Calculations on CdZn2Te3 (space group Cc) with DD-RSH-CAM yield a calculated direct gap Eg,dir of 2.266 eV.
With DFT-PBEsol, we obtain for AgIrS2 (space group R-3m) a calculated direct gap Eg,dir of 1.044 eV.
With DFT-PBEsol, we obtain for KZrF5 (space group Immm) (-0.5% (001) biaxial strain) a calculated direct gap Eg,dir of 6.139 eV.
With B1WC, we obtain for GaAlO3 (space group R-3) a calculated direct gap Eg,dir of 5.865 eV. Experiment gives GaAlO3 (alloy, R-3c) a band gap of 6.45 eV (film, XPS energy-loss onset).
Calculations on InAl2As2P (space group P3m1) with QSGW yield a calculated direct gap Eg,dir of 2.193 eV.
With DFT-HSE06, we obtain for InPS4 (space group I-4) (+1% [001] uniaxial strain) a calculated direct gap Eg,dir of 3.651 eV. In experiments on unstrained InPS4 (I-4), the band gap is 3.44 eV.
Calculations on SrCaWMoO8 (space group I-4) with DFT-HSE06 yield a calculated direct gap Eg,dir of 5.436 eV.
Calculations on MgCd2HgSe4 (space group P3m1) (same cell size and shape as MgCd2HgS4) with DFT-HSE06 yield a calculated direct gap Eg,dir of 1.495 eV.
With PBEsol+D4, we obtain for double perovskite Cs2NaInCl6 (same cell size and shape as Cs2AgInCl6) a calculated direct gap Eg,dir of 3.178 eV. As measured, unstrained Cs2NaInCl6 (Fm-3m) has an optical gap of 4.9 eV (powder, UV-vis absorption).
Calculations on CaMgSe2 (space group P4/mmm) with DFT-r2SCAN yield a calculated direct gap Eg,dir of 2.109 eV.
Calculations on AlInO2Cl2 (space group Pmm2) with DD-RSH-CAM yield a calculated direct gap Eg,dir of 6.860 eV.
With BLYP, we obtain for Ba2H3Br (space group P-3m1) a calculated direct gap Eg,dir of 2.705 eV.